DFT results

At the hybrid DFT (HSE06) level, RhAl3S6 in R-3 (-0.8% uniaxial strain along [0001]) shows a calculated band-gap energy of 1.89 eV.
According to r2SCAN+D3(BJ), CdCaSrI6 in P312, #149 has a calculated band-gap energy of 2.92 eV.
According to vdW-DF-cx, PtRuTi4Si4 in C2/m, #12 has an atomic volume of 14.8 A^3/atom.
At the HSE06+BSE level, SrO3 in Aea2 shows an E_b (lowest direct exciton) of 2.558 eV.
According to GLLB-SC, MgMoN2 in P63/mmc (at 12 GPa) has a calculated E_g (direct) of 2.053 eV.
At the DFT-PBEsol level, KRbCs2F4 in P2/m, #10 (lattice parameters set to Cs2RbTlF4 values) shows a lowest zone-centre optic mode frequency (negative when imaginary) of 44.70 cm⁻¹.
According to PET-OMat-S (machine-learned potential), BaZnO2 (barium zinc oxide) in P3_121, #152 has a lattice thermal conductivity (κ_xx + κ_yy + κ_zz)/3 at 300 K of 1.821 W m-1 K-1, a κ_lat ⊥ c at 300 K of 1.728 W m-1 K-1, a κ_L along the c axis at 300 K of 2.007 W m-1 K-1 and a direction-averaged lattice contribution to the thermal conductivity at 300 K with every element isotopically pure of 1.826 W m-1 K-1.
At the DFT (r2SCAN) level, Mg3PCl3 in Pm, #6 shows a formation energy per atom of -1.56 eV per atom.
According to hybrid DFT (HSE06), Ga2ScLa2 in Immm, #71 has a lowest zone-centre optic mode frequency (negative when imaginary) of 54.64 cm⁻¹.
At the DFT (r2SCAN) level, RhMnHf2 in P4/mmm, #123 shows a lowest zone-centre optic mode frequency (negative when imaginary) of 85.84 cm⁻¹.
According to DFT (r2SCAN), ZnLuPO in R-3m, #166 (remark: without LO-TO splitting) has a maximum zone-center phonon frequency (no LO-TO splitting) of 491 cm⁻¹.
According to DFT (r2SCAN), Al3NPAs in Imm2 (-1% biaxial strain in the (001) plane) has a length of lattice vector a of 3.640 Å, a length of lattice vector b of 3.644 Å, a unit-cell parameter c of 15.31 Å, a mass density of 3.284 g/cm³, an average nearest-neighbour interatomic distance of 2.176 Å and a min. N–1NN distance of 2.017 Å.
At the EAM (force field) level, ZrPd2Ag in I4/mmm shows an isotropic shear modulus μ (Hill approximation) of 30.51 GPa, an aggregate Young's modulus Y (VRH) of 85.49 GPa, a C11 of 165.6 GPa, a C12 of 117.2 GPa, a C13 of 146.2 GPa and a C33 of 177.1 GPa.
At the DFT (r2SCAN) level, Sn3Co2Ge in Pn-3m, #224 shows an atomic volume of 18.2 A^3/atom.
According to DFT (r2SCAN), SnPbBa2Se3S in Pm, #6 (lattice parameters set to Ba2CaSnSe3S values) (remark: without LO-TO splitting) has a maximum zone-center phonon frequency (no LO-TO splitting) of 200 cm⁻¹.
At the DFT (LDA) level, GaBi3O in Pm-3m, #221 shows an atomic volume of 23.3 A^3/atom.
At the PET-MAD-S 1.6 (machine-learned potential) level, Zr2S in Cmcm, #63 shows an atomic volume of 20.5 A^3/atom.
According to PET-MAD-S 1.6+D3(BJ) (machine-learned potential), O3-sodium cobalt oxide in R-3m, #166 (biaxially strained by +2% in the (0001) plane, cell otherwise fixed) has a strain energy per atom of 9.434 meV per atom and a mean in-plane stress σ_∥ (positive = tensile) of 7.936 GPa.
According to MACE-MPA-0 (machine-learned potential), Bi2Ge2O7 in C2/m (remark: without LO-TO splitting) has a maximum zone-center phonon frequency (no LO-TO splitting) of 834 cm⁻¹.
At the DFT (LDA) level, RhLiSe2 in R-3m, #166 shows a lowest photon energy hν with α ≥ 10 μm⁻¹ of 0.954 eV, a R(589 nm) of 46.38 %, a RI at 589 nm of 3.794, an optical constant k at λ = 589 nm of 2.306, a RI at 193 nm of 1.702 and an optical constant k at λ = 193 nm of 1.926.
At the EAM (force field) level, Mo2W5Ta in I4/mmm, #139 shows a lowest zone-centre optic mode frequency (negative when imaginary) of 118.6 cm⁻¹.
At the DFT (LDA) level, SnInNi2 in P-6m2, #187 shows an atomic volume of 16.4 A^3/atom.
At the DFT (r2SCAN) level, GaAlIn2Se4 in P1, #1 (+0.8% (001) biaxial strain) shows an atomic volume of 28.2 A^3/atom.
According to DFT (r2SCAN), TiB (titanium monoboride) in Pnma, #62 has a length of lattice vector a of 6.111 Å, a length of lattice vector b of 3.049 Å, a unit-cell parameter c of 4.562 Å, a mass density of 4.585 g/cm³ and an average nearest-neighbour interatomic distance of 2.081 Å. In the lab, TiB (Pnma) shows a = 6.14, b = 3.06, c = 4.57 Å (polycrystal, Debye-Scherrer X-ray powder diffraction, on the paper's own axes) and a density of 4.5 g/cm³.